Calculated properties

HSE06 predicts that HfZrAu2 in P4mm, #99 has a DOS within ~0.2 eV of EF of 0.416 states/eV per atom and a mean Fermi speed of 5.357 10⁵ m/s.
HSE06 gives Zr2PtPdGe2 in P-6m2, #187 a DOS within ~0.2 eV of EF of 0.548 states/eV per atom.
HSE06 gives Sr2RuGa in R3m (at 3 GPa) a DOS within ~0.2 eV of EF of 0.692 states/eV per atom and a mean Fermi speed of 4.270 10⁵ m/s.
PBEsol gives Ti2CuZn in I4/mmm, #139 a DOS within ~0.2 eV of EF of 1.190 states/eV per atom, a mean Fermi speed of 3.457 10⁵ m/s, a c11 of 167.1 GPa, a c12 of 90.06 GPa, a c13 of 119.5 GPa and a c33 of 186.3 GPa.
r2SCAN gives CaLaAgCu in F-43m, #216 a DOS within ~0.2 eV of EF of 0.726 states/eV per atom, a mean Fermi speed of 4.460 10⁵ m/s, a Hill shear modulus of 21.55 GPa, an isotropic Young's modulus in the Voigt–Reuss–Hill (VRH) scheme of 56.80 GPa, a c11 of 78.20 GPa and a c12 of 38.85 GPa.
LDA gives TiRuRhSn in F-43m, #216 a DOS within ~0.2 eV of EF of 1.195 states/eV per atom and a mean Fermi speed of 1.936 10⁵ m/s.
Experimentally, FeAl (Pm-3m) has an ordered moment of 0 μB (for Fe). PBEsol predicts that B2 FeAl has a DOS within ~0.2 eV of EF of 1.099 states/eV per atom, a mean Fermi speed of 3.122 10⁵ m/s, a spin polarization near the Fermi level of -72.91 % and a maximum local spin moment of 0.757 Bohr magnetons.
Experimentally, Ir (Fm-3m) has a product of resistivity and mean free path of 3.8 10⁻¹⁶ Ω m² (film, 295 K, by Fuchs' model, Fuchs-Sondheimer fit of resistivity against thickness). LDA gives fcc Ir in Fm-3m a DOS within ~0.2 eV of EF of 0.918 states/eV per atom, a mean Fermi speed of 7.885 10⁵ m/s, a directionally averaged bare plasma frequency of 10.64 eV and a mean ρ0 × λ over crystal directions of 3.699 10⁻¹⁶ Ω m².
SG4 gives Ag6In in C2/m, #12 (lattice parameters set to Ag6Al values) a DOS within ~0.2 eV of EF of 0.273 states/eV per atom.
rSCAN gives Sn3Ge5 in P-4m2, #115 (under biaxial strain of +1.5% in the (110) plane, other dimensions fixed) a DOS within ~0.2 eV of EF of 0.038 states/eV per atom.
LDA gives PtAu3 in C2/m, #12 ((001) biaxial strain, ε = -2.4%) a DOS within ~0.2 eV of EF of 0.396 states/eV per atom and a mean Fermi speed of 7.850 10⁵ m/s.
r2SCAN predicts that TaRh2B4 in Immm, #71 (-0.75% uniaxial strain parallel to [001]) has a DOS within ~0.2 eV of EF of 0.208 states/eV per atom, a strain energy of 0.776 meV atom⁻¹ and a uniaxial stress (tension positive) of -3.543 GPa.